DFT results

[r²SCAN] hexagonal lutetium (P63/mmc, #194), at 8 GPa: phonon-limited resistivity at 300 K = 45.7 μΩ cm; vs measured: Lu (hexagonal, P63/mmc) at ambient pressure: resistivity = 58.2 μΩ cm (290 to 300 K)
[GGA-PBEsol] hexagonal Ti2AlN (P63/mmc, #194), -2% biaxial strain in the (0001) plane (remark: doubtful): phonon-limited resistivity at 300 K = 16.4 μΩ cm; vs measured: unstrained Ti2AlN (P63/mmc): resistivity = 34.3 μΩ cm (300 K, residual resistivity ratio 2.8)
[GGA-PBEsol] tetragonal ZrTaC2 (P4/mmm, #123), 1 + 1 superlattice (remark: doubtful): phonon-limited resistivity at 300 K = 16.6 μΩ cm
[r²SCAN] CaF2-type nickel disilicide, at 5 GPa: phonon-limited resistivity at 300 K = 11.2 μΩ cm; vs measured: NiSi2 (Fm-3m) at ambient pressure: resistivity = 50 μΩ cm (approximate value, silicide formed at 750 C)
[GGA-PBEsol] orthorhombic nickel monoboride (Cmcm, #63), at 9 GPa: phonon-limited resistivity at 300 K = 9.1 μΩ cm; vs measured: NiB (Cmcm) at ambient pressure: resistivity = 50 μΩ cm (295 K)
[GGA-PBEsol] cubic Laves phase LuAl2 (Fd-3m, #227): phonon-limited resistivity at 300 K = 25.3 μΩ cm
[r²SCAN] C15 Rh2La (Fd-3m): phonon-limited resistivity at 300 K = 28.7 μΩ cm
[r²SCAN] Ca3SiN (Pm-3m), on the lattice of Ca3GeN: phonon-limited resistivity at 300 K = 62.1 μΩ cm
[r²SCAN] alpha-tungsten: phonon-limited resistivity at 300 K = 5.1 μΩ cm; vs measured: resistivity = 5.5 μΩ cm (body-centered cubic)
[GGA-PBEsol] B2 ZrRu (Pm-3m, #221), +3% biaxial strain in the (001) plane, other dimensions held: phonon-limited resistivity at 300 K = 8.3 μΩ cm
[r²SCAN] B2 PdCu (Pm-3m): phonon-limited resistivity at 300 K = 3.7 μΩ cm; vs measured: resistivity = 5.48 μΩ cm (polycrystal, 295 K, resistometry)
[GGA-PBEsol] B2 MgLa: phonon-limited resistivity at 300 K = 41.2 μΩ cm
[GGA-PBEsol] IrCu (P4/mmm): phonon-limited resistivity at 300 K = 14.6 μΩ cm
[GGA-PBEsol] delta-AuSn (P63/mmc), +1.6% biaxial strain in the (11-20) plane, other dimensions held: phonon-limited resistivity at 300 K = 11.6 μΩ cm; vs measured: unstrained AuSn (P63/mmc): resistivity = 8 μΩ cm (298 K)
[GGA-PBEsol] tetragonal W3Ta (P42/mmc, #131): phonon-limited resistivity at 300 K = 26.7 μΩ cm
[GGA-PBEsol] hexagonal nickel monoaluminide (P-6m2, #187): phonon-limited resistivity at 300 K = 4.8 μΩ cm; vs measured: NiAl (CsCl structure, Pm-3m): resistivity = 9.8 μΩ cm (298 K)